Computed values

PBE gives Pt6GaSn [#123] an average volume per atom of 16 Å^3/atom.
LDA gives the (100) surface of ScIn2N3 [Cmc21] (10.7 Å film) an E_vac − E_CBM of 4.6 eV.
SevenNet-l3i5 (machine-learned potential) gives PdNiGe2 [#31] an average volume per atom of 15 Å^3/atom.
PBE predicts that a neutral missing arsenic atom (V_{As}) (next to 2 Al and 2 Ga) in Ga4Al2P3As3 [#8] (36-atom cell) has an average nearest-neighbor outward relaxation at the defect site of -0.189 Å and a maximum host-atom displacement of 0.427 Å.
LDA predicts that LaYCl6 [#174] (remark: doubtful: it includes the strain energy of another functional's geometry) has a ΔH_mix relative to LaCl3 (P63/m) and YCl3 (P63/m) of 11.52 meV atom⁻¹.
vdW-DF-cx predicts that Pt2Al3(10-10) [#164] (7.3 Å film) has a vacuum work function of 4.6 eV.
vdW-DF-cx gives NaTlGa2Te4 [#97] a Voigt–Reuss–Hill shear modulus of 19.04 GPa, an E_Hill of 48.17 GPa, an ω_max(Γ) of the simulation cell of 227.1 1/cm, a ΔH_mix relative to TlGaTe2 (I4/mcm) and NaGaTe2 (I4/mcm) of -4.324 meV atom⁻¹, an isotropic Poisson ratio (VRH) of 0.265 and an aggregate compressional wave velocity V_P of 3.089 km/s.
PET-MAD-S 1.6 (machine-learned potential) gives TaVRu2(110) [#123] (6.2 Å film) a surface energy σ of 2.9 J/m^2.
PBEsol gives rutile RuO2(001) (7.7 Å film) a surface energy σ of 2.0 J/m^2.
As measured, Mn (I-43m) has a work function of 4.1 eV (photoelectric). LDA predicts that the (001) surface of Mn [P4132] (5.9 Å film) (remark: doubtful) has a vacuum work function of 4.7 eV.
Measurements on TiO2 (rutile, P42/mnm) find a mean surface energy of 2.2 J/m² (calorimetry). MACE-MPA-0+D3(BJ) (machine-learned potential) gives the (100) surface plane of rutile (TiO2) (7.0 Å film) a surface energy σ of 1.1 J/m^2.
PBEsol predicts that a neutral As vacancy (site 2 of 2) in Al2PAs [P3m1] (32-atom cell) (remark: doubtful: the moment doesn't fit the electron count, so bands are partly filled on this k-mesh) has a net spin magnetisation per cell of 0.777 μB and a largest on-site spin moment of 0.141 μB.
BLYP predicts that HfPtGe2 [#31] has an electronic density of states near the Fermi level (within about 0.2 eV) of 0.369 states/eV per atom.
SevenNet-0 (machine-learned potential) predicts that a neutral missing arsenic atom (V_{As}) (next to 2 Al and 2 Ga) in ordered Ga0.75Al0.25As [#38] (32-atom cell, from the pure elements) has a defect formation energy of 3.0 eV.
MACE-MPA-0+D3(BJ) (machine-learned potential) gives Cu2InAlO4 [C2/m] an average volume per atom of 12 Å^3/atom.
LDA predicts that the (010) surface of PtPdSi2 [P21/m] (3.6 Å film) has a theoretical band-gap energy of 0.0 eV.
PBE+D3(BJ) predicts that SnSSe [#12] has a unit-cell edge length a of 13.47 Å, a unit cell dimension b of 3.759 Å, a cell parameter along the c axis of 6.491 Å, a theoretical density of 5.284 g/cc, an average distance from each atom to its closest neighbor of 2.629 Å and an interaxial angle β in the conventional cell of 118.6 degrees.
mBJ+SOC predicts that vacancy-ordered double perovskite Rb2PdCl6 has a theoretical band-gap energy of 2.1 eV.
PBE gives L12 PtNi3 [Pm-3m] a formation enthalpy of -0.1 eV per atom.
In the lab, bulk ZnO (wurtzite, P63mc) shows a band gap of 3.38 eV. HSE06 predicts that rock-salt ZnO(110) [#225] (10.7 Å film) has a theoretical smallest direct gap of 1.444 eV.
PBEsol gives ZrRuO4 [#109] an electronic density of states near the Fermi level (within about 0.4 eV) of 0.529 states/eV per atom.
r²SCAN predicts that the (11-20) surface of LiInO2 [R-3m] (6.4 Å film) has an IP of 5.8 eV.
PBEsol gives a neutral missing nitrogen atom (V_{N}) (site 3 of 4) in Al5InN6 [#10] (24-atom cell, from the pure elements) a defect formation energy of 4.2 eV.
PBEsol gives ordered In0.4Al0.6Sb(11-20) [#160] (4.5 Å film) a surface energy σ of 0.5 J/m^2.